Calculated properties

In experiments on GaCuSeTe (I-42d), the band gap is 1.5 eV (film, optical transmittance and reflectance). Within PBEsol0, orthorhombic GaCuSeTe (I2_12_12_1, #24) (+2.4% biaxial strain in the (100) plane, other dimensions held) is found to have a calculated band gap E_g of 1.48 eV.

Within PBEsol+SOC, monoclinic Au5Mo (P2/m, #10) is found to have a calculated band gap E_g of 0.00 eV.

Within HSE06, tetragonal RuCrZrTa (P4mm, #99) is found to have a calculated band gap E_g of 0.00 eV.

cubic PdTiBa2O6 (Fm-3m, #225) was studied in HSE06, where its calculated band gap E_g equals 2.09 eV.

Within evGW0@r2SCAN, rhombohedral WNa3O3F3 (R3, #146) is found to have a calculated band gap E_g of 8.30 eV.

orthorhombic AlGa3As2Sb2 (Cmm2, #35) was studied in HSE06, where its calculated band gap E_g equals 0.81 eV.

Within mBEEF, triclinic SO2 (P1, #1) (at 0.5 GPa) is found to have a calculated band gap E_g of 3.21 eV.

Sn3SeS5 (P3m1) was studied in HSE06+D3(BJ), where its calculated band gap E_g equals 1.61 eV.

Mn3FeAl4 (P4/mmm) (+3% biaxial strain in the (110) plane, other dimensions held) was studied in v2-sregTM, where its calculated band gap E_g equals 0.00 eV.

half-Heusler RhHfAs was studied in SCAN, where its calculated band gap E_g equals 0.46 eV.

BaSrTlTaO6 (F-43m) was studied in HSEsol, where its calculated band gap E_g equals 4.44 eV.

tetragonal In2Ni4Ti4SbAs (I-4, #82) was studied in r2SCAN, where its calculated band gap E_g equals 0.55 eV.

Within HSE06, cubic NbTaSc6O2 (Fm-3m, #225) is found to have a calculated band gap E_g of 0.00 eV.

Within r2SCAN+SOC, Cd2HgZn3Te6 (P3m1) is found to have a calculated band gap E_g of 0.58 eV.

In experiments on unstrained Ga2S3 (Cc), the band gap is 3.4 eV. α′-Ga2S3 (Cc, #9) (-1% uniaxial strain along [010]) was studied in M11, where its calculated band gap E_g equals 7.83 eV.

Within PBEsol, monoclinic WBaP3 (C2/m, #12) is found to have a calculated band gap E_g of 0.00 eV.

tetragonal Au4V (I4/mmm, #139) (+3% biaxial strain in the (001) plane, other dimensions held) was studied in HSE03, where its calculated band gap E_g equals 0.00 eV.

YVS4 (P-1) (at 1 GPa) was studied in DD-RSH-CAM, where its calculated band gap E_g equals 2.82 eV.

Within vdW-DF-C09, MgYAg2Si2 (P-3m1) is found to have a calculated band gap E_g of 0.00 eV.

Experiment gives La2Se3 (I-43d) a band gap of 2.3 eV. Within LDA, La2Se3 (P21/m) is found to have a calculated band gap E_g of 1.29 eV.

Within M06-SX, rhombohedral ZnMg5O6 (R32, #155) (-0.5% biaxial strain in the (0001) plane) is found to have a calculated band gap E_g of 4.82 eV.

cubic AlNiPtMg (F-43m, #216) was studied in HSE06, where its calculated band gap E_g equals 0.00 eV.

trigonal Sn2In7 (P-31m, #162) (+1.6% biaxial strain in the (11-20) plane) was studied in HSE06, where its calculated band gap E_g equals 0.00 eV.

Within HSE06, monoclinic Cu2CaSeS (C2/m, #12) is found to have a calculated band gap E_g of 2.05 eV.